Simulation summary

DFT (PBEsol) predicts that La2ScAlO6 (P4/mmm) has an electron band mass of 0.57 m0. PBE0@PBE gives ordered YTa0.5Nb0.5O4 (P2) (at 12 GPa) a calculated band gap E_g of 6.35 eV. Experimentally, LiF (Fm-3m) has a volume of 8.17 Å³/atom (diffraction). PBEsol+D3 gives LiF a cell volume per atom of 7.8 A^3/atom. PET-OMat-S (machine-learned potential) predicts that HfTaFe4 (P63mc) (+1.5% biaxial strain in the (0001) plane) has an elastic strain energy of 3.894 meV atom⁻¹ and a mean in-plane stress σ_∥ (positive = tensile) of 3.196 GPa. DFT (PBEsol) predicts that Cd5Ga3 (Pmmm) (+3% biaxial strain in the (010) plane, other dimensions held) has a mean in-plane stress σ_∥ (positive = tensile) of 3.313 GPa. DFT (PBEsol) predicts that B4AlNAs4 (R3m) has a harmonic mean of the directional hole effective masses of 0.316 m0, a shear modulus (VRH average) of 115.7 GPa, a Young's modulus E in the Hill approximation of 273.9 GPa, an elastic modulus C11 of 325.8 GPa and an elastic modulus C12 of 61.14 GPa. DFT (PBEsol) predicts that ordered In0.75Ga0.25As (P3m1) has an E_form of -0.20 eV atom⁻¹. revPBE gives Zr2PtZn (P4mm) a N(E) within ~0.2 eV of E_F of 0.625 states/eV per atom and a mean Fermi velocity ⟨v_F⟩ of 4.064 10⁵ m/s. DFT (PBE) gives TiSi (Cmmm) (remark: without LO-TO splitting) a maximum zone-center phonon frequency (no LO-TO splitting) of 355 cm-1. DFT (PBEsol) gives KF (Fm-3m) (at 2.5 GPa) (remark: doubtful) a harmonic mean of the directional hole effective masses of 2.456 m0. DFT (r2SCAN) gives Hf2Ti3CN4 (R3m) (-2% biaxial strain in the (0001) plane) a calculated band gap E_g of 0.00 eV. DFT (PBE) predicts that Sr2ZrRuO6 (I4/m) (-1% uniaxial strain along [001]) has an average transverse strain of 0.273 %. DFT (PBE) gives Cd2Hg4S3Te3 (P3m1) (remark: doubtful: it includes the strain energy of another functional's geometry) an E_form of -0.32 eV atom⁻¹. DFT (PBE) predicts that TiGeO4 (F-43m) has a calculated smallest direct gap of 4.287 eV. Experimentally, LiGaSe2 (Pna21) has a band gap of 3.65 eV (single crystal, 298 K). revPBE+D3(BJ) predicts that LiGaSe2 (Ima2) has a calculated band gap E_g of 0.46 eV. PET-MAD-S 1.6 (machine-learned potential) predicts that Hf3ZrO8 (P-42m) (-2% uniaxial strain along [001]) has an elastic strain energy of 4.358 meV atom⁻¹ and a uniaxial stress (tension positive) of -6.489 GPa.